First-principles data

CCr₂ in P-3m1 | MACE-MPA-0 (machine-learned potential) | ΔE_f -0.09 eV per atom
SnRu₂Sr₃O₉ in P4/mmm | MACE-MPA-0 (machine-learned potential) (remark: without LO-TO splitting) | highest optical phonon frequency at Γ 735 1/cm
AlRuTaTi in P4mm | DFT-PBE (remark: without LO-TO splitting) | highest optical phonon frequency at Γ 280 1/cm
In4Se3S in P3m1, P3m1 order with 0% unlike pairs | PBE+D3 (remark: doubtful: it includes the strain energy of another functional's geometry) | ΔE_f -0.54 eV per atom
LaLuCO in R3m, +3% uniaxial strain along [0001] | SevenNet-0 (machine-learned potential) | lowest q = 0 optical phonon frequency ν_opt (minus sign if imaginary) 76.00 1/cm
SnSi₂O₆ in C2, under uniaxial strain of -1.5% in the [100] direction | rigid-ion Morse (force field) | E(ε) − E(0) 0.455 meV atom⁻¹ | σ (uniaxial, tension positive) -0.614 GPa
GaAl2NP2 in I-4m2, on the lattice of InAl2NP2 | PBE+D3 | calculated energy gap 0.32 eV
CrIn₂KF₁₀ in Pmma | PBE+U | a 7.921 Å | length of lattice vector b 7.779 Å | unit-cell edge length c 6.615 Å
wurtzite ZnTe in P63mc | DFT-PBE | cell volume per atom 29.6 Å³/atom; vs experiment: volume 27.59 Å³/atom (diffraction)
PdNiIn3 in P3m1, -0.75% uniaxial strain along [0001] | DFT-PBEsol | cell volume per atom 18.5 Å³/atom
SnO, sheet | DFT (LDA) | EA 3.21 eV
CuAg2AuSn2 in P-3m1 | DFT-PBE | cell volume per atom 19.7 Å³/atom
ZnBaAsI in Pmm2 | PBE+D3(BJ) | ΔE_f -0.81 eV per atom
ordered Zr₀.₇₅Hf₀.₂₅O₂ in P4/mmm | DFT-PBE (remark: doubtful: it includes the strain energy of another functional's geometry) | ΔE_f -3.41 eV per atom
AlTaO₄ (aluminum tantalate) in Cmc2₁ | DFT (LDA) (remark: doubtful) | harmonic mean of the directional hole effective masses 1.305 m_0
VNbSr₂O₇ in Cmc2₁ | PBE+U | a 3.903 Å | length of lattice vector b 26.18 Å | unit-cell edge length c 5.922 Å
WO₃ (tungsten trioxide) in Cmcm, under uniaxial strain of +3.6% in the [001] direction | DFT-r2SCAN | cell volume per atom 14.3 Å³/atom; vs experiment: unstrained WO3 (P21/c): volume 13.24 Å³/atom (diffraction)
La2ScAlO6 in R-3, +1.6% biaxial strain in the (0001) plane | SCAN | cell volume per atom 12.3 Å³/atom
Pd2AuAg in C2/m | DFT-PBE | lowest q = 0 optical phonon frequency ν_opt (minus sign if imaginary) 78.06 1/cm
KCuInS3 in Imm2 | PET-MAD-S 1.6 (machine-learned potential) (remark: without LO-TO splitting) | highest optical phonon frequency at Γ 361 1/cm
Sn3Se4S2, sheet, -2% uniaxial strain in its plane, at right angles to a shortest lattice vector | GLLB-SC | calculated lowest direct band-gap energy E_dir 2.183 eV
ScYN₂ in P4/mmm, uniaxial ε_[100] = -4.5%, ε_⊥ = 0 | PET-OMat-S (machine-learned potential) | lowest q = 0 optical phonon frequency ν_opt (minus sign if imaginary) -160.3 1/cm
MgHgZnTe3 in P3m1, P3m1 order with 50% unlike pairs | PBEsol+D3 (remark: doubtful: it includes the strain energy of another functional's geometry) | energy per atom referenced to the P3m1-ordered phase with 33% unlike pairs 1.536 meV atom⁻¹
L12 Ni₃Ge in Pm-3m, using the Ni₃Si cell parameters | DFT-PBEsol | calculated energy gap 0.00 eV